According to PBE, ordered In0.5Ga0.5Sb (space group P3m1) has a lattice constant a of 4.533 Å, a lattice constant c of 7.477 Å, a density of 5.342 g/cm³ and a mean distance to the nearest neighbour of 2.745 Å.
According to PBE, SnSi2O6 (space group C2) (-0.5% [100] uniaxial strain) has a longest distance from Sn to its first shell of neighbours of 1.953 Å and a mean transverse strain of 0.123 %.
At the r²SCAN level, Nb2WMoS8 (space group Pmm2) (remark: doubtful: it includes the strain energy of another functional's geometry) shows a formation energy of -1.1 eV/atom.
At the rev-vdW-DF2 level, Pb3Se2Te (space group C2/c) (remark: doubtful: it includes the strain energy of another functional's geometry) shows an energy relative to the C2/m order of 3.889 meV/atom.
According to PBEsol, Na2SrV4O12 (sodium strontium vanadium oxide) (space group P4/nbm) (-3% [110] uniaxial strain) has an energy relative to the unstrained cell of 2.534 meV/atom and a uniaxial stress, positive in tension of -1.776 GPa.
According to r²SCAN, ZrNb3Al2C2 (zirconium niobium aluminum carbide) (space group P3m1) (at a pressure of 3 GPa) has a density of states within about 0.2 eV of the Fermi level of 0.364 states/eV per atom.
At the PBEsol level, HfW2CN2 (space group P3m1) (at a pressure of 6 GPa) shows a density of states within about 0.2 eV of the Fermi level of 0.423 states/eV per atom.
At the PBEsol level, a sheet of In4Te2SeS shows a lattice constant a of 4.108 Å, a lattice constant b of 7.108 Å, a mean distance to the nearest neighbour of 2.690 Å and a height between the outermost atoms of 5.481 Å.
According to SevenNet-l3i5 (machine-learned potential), TiO2 (titanium oxide) (space group P4_2/nmc) (constrained to the HfO2 lattice) has a lowest optical phonon at the zone centre (negative if imaginary) of -128.5 cm⁻¹.
At the PBE level, SnSe (tin selenide) (space group Fm-3m) (constrained to the CdSe lattice) shows a bulk modulus of 91 GPa. Experiment gives unstrained SnSe (GeS-type orthorhombic (Phase I), Pnma) a bulk modulus of 39.8 GPa (powder, 300 K, EOS fit to synchrotron XRD P-V data).
According to LDA, Ba2YTaO6 (barium yttrium tantalum oxide) (space group P4/mmm) has a calculated smallest direct gap of 2.411 eV. As measured, Ba2YTaO6 (Fm-3m) has a band gap of 4.6 eV (powder, diffuse reflectance).
At the PET-MAD-S 1.6 (machine-learned potential) level, Ta4WHf2C7 (space group Cm) shows a volume of 11 Å³/atom.
According to PBEsol, willemite-II Si3N4 (space group I-43d) (remark: doubtful) has a hole mass (harmonic mean over directions) of 1.314 m_e.
According to LDA, LiFeNbO4 (lithium iron niobium oxide) (space group Imma) (+2.4% [100] uniaxial strain) has a lattice constant a of 5.946 Å, a lattice constant b of 6.070 Å, a lattice constant c of 8.372 Å, a density of 4.829 g/cm³, a mean distance to the nearest neighbour of 1.986 Å and a shortest distance from Li to its first shell of neighbours of 1.987 Å.
At the PBE level, a sheet of KI (remark: doubtful: it includes the strain energy of another functional's geometry) shows a formation energy of -1.5 eV/atom.
According to LDA, NaZnHBr2 (space group Pmmm) has a volume of 19 Å³/atom.
According to r2SCAN+rVV10, B2NSb (space group P-6m2) has a formation energy of 1.6 eV/atom.
At the PET-OMat-S (machine-learned potential) level, RbPbI2Br (space group Pmmm) (started as Pmmm) shows a volume of 47 Å³/atom.
According to PET-OMat-S (machine-learned potential), ordered In0.5Al0.5N (space group P3m1) has a volume of 13 Å³/atom.
At the PBEsol level, Ta2As3P (space group Cm) shows a lowest optical phonon at the zone centre (negative if imaginary) of 125.9 cm⁻¹.
At the PBE level, TaBGe2 (space group R3m) (on the lattice of VBGe2) shows a density of states within about 0.2 eV of the Fermi level of 0.479 states/eV per atom and a mean Fermi velocity of 5.728 10⁵ m/s.
According to rigid-ion Morse (force field), CaZnO2 (space group P3m1) (-4.5% biaxial strain in the (11-20) plane) has an energy relative to the unstrained cell of 13.84 meV/atom and a mean in-plane stress, positive in tension of -2.198 GPa.
At the PBEsol level, HfSn2SiO8 (space group Pm) shows a lattice constant a of 4.626 Å, a lattice constant b of 3.096 Å, a lattice constant c of 9.346 Å, a density of 7.098 g/cm³, a mean distance to the nearest neighbour of 1.942 Å and a β of the conventional cell of 91.22 °.
At the PET-MAD-S 1.6 (machine-learned potential) level, HfTi2O6 (hafnium titanium oxide) (space group C222) (at a pressure of 4 GPa) shows a volume of 20 Å³/atom.